DFT results

compound; space group; case; experiment; theory; remark; result
Ni2Ge; P63/mmc; -; -; r2SCAN; -; density of states within about 0.2 eV of the Fermi level 0.584 states/eV per atom
AlZn₂Ca₂; Immm; -; -; LDA; -; density of states within about 0.2 eV of the Fermi level 0.489 states/eV per atom
Ga₂AuAg₃La₂Mg₂; C2; -; -; TM; doubtful: the cell isn't fully relaxed; density of states within about 0.2 eV of the Fermi level 0.620 states/eV per atom
LaCuAl3; I4mm; -; -; r2SCAN; -; density of states within about 0.2 eV of the Fermi level 0.260 states/eV per atom
CuAuIn₄; I422; -; -; HSE06; -; density of states within about 0.2 eV of the Fermi level 0.282 states/eV per atom
NbWC; P3̄m1; -; -; MS1; -; density of states within about 0.2 eV of the Fermi level 0.370 states/eV per atom
WTaSe₂Te₂; P6̄m2; -; -; TASK; -; density of states within about 0.2 eV of the Fermi level 0.537 states/eV per atom
AlPtRhMn; F4̄3m; -; -; PBEsol; -; "density of states within about 0.2 eV of the Fermi level 0.505 states/eV per atom; mean Fermi velocity 4.388 10⁵ m/s; spin polarisation near the Fermi level -16.33 %; largest spin moment on one atom 3.716 μB"
C54 TiSi₂; -; (100) in-plane biaxial strain of -0.8%; -; optB88-vdW; -; density of states within about 0.2 eV of the Fermi level 0.366 states/eV per atom
RuV₂; P3̄m1; -; -; r2SCAN; -; density of states within about 0.2 eV of the Fermi level 0.510 states/eV per atom
ZnVNb₂; P4/mmm; -; -; rSCAN; -; "density of states within about 0.2 eV of the Fermi level 0.824 states/eV per atom; mean Fermi velocity 3.453 10⁵ m/s"
Rh₂Ru; Immm; -; -; HSE06; -; "density of states within about 0.2 eV of the Fermi level 0.669 states/eV per atom; mean Fermi velocity 6.417 10⁵ m/s"
ZrW2Mo2C5; P3m1; on the lattice of TaW2Mo2C5; -; r2SCAN; -; density of states within about 0.2 eV of the Fermi level 0.340 states/eV per atom
NiSi₂; Fm3̄m; -; plasma energy = 4.6 eV; BEEF-vdW; -; "density of states within about 0.2 eV of the Fermi level 0.302 states/eV per atom; mean Fermi velocity 6.935 10⁵ m/s; Drude plasma energy (mean over directions) 5.699 eV; resistivity times mean free path, ρλ (mean over directions) 12.41 10⁻¹⁶ Ω m²"
Sn₂Ni₂ScLa; P3̄m1; at 2 gigapascals; -; OFR2; -; density of states within about 0.2 eV of the Fermi level 0.439 states/eV per atom
MgCu2Zn2O5; R3m; on the lattice of MgCd2Zn2O5; -; r2SCAN; -; density of states within about 0.2 eV of the Fermi level 0.676 states/eV per atom